DFT results

Formula; Space group; Theory; Calculated E_g [eV]; measured
sodium bismuth sulfide NaBiS2; #227; r²SCAN+rVV10; 2.13; NaBiS2 (alloy, Fm-3m): band gap 1.4 eV (nanostructure, optical absorption)
SrMg23O24; Fmmm; HSE06; 6.18; -
PbSO4F2; #14; r²SCAN+rVV10; 1.83; -
niobium thallium carbide Nb7Tl2C6; #164; r2SCAN; 0.00; -
Zr2SiN4; #227; HSE06; 0.00; -
Nb3Ta2O11Cl2; #38; r²SCAN+D4; 0.00; -
SnSr23Si8O40; #75; HSE06; 4.98; -
β-Mg3As2; -; r²SCAN+rVV10; 1.38; Mg3As2 (cubic, Ia-3): band gap 2.6 eV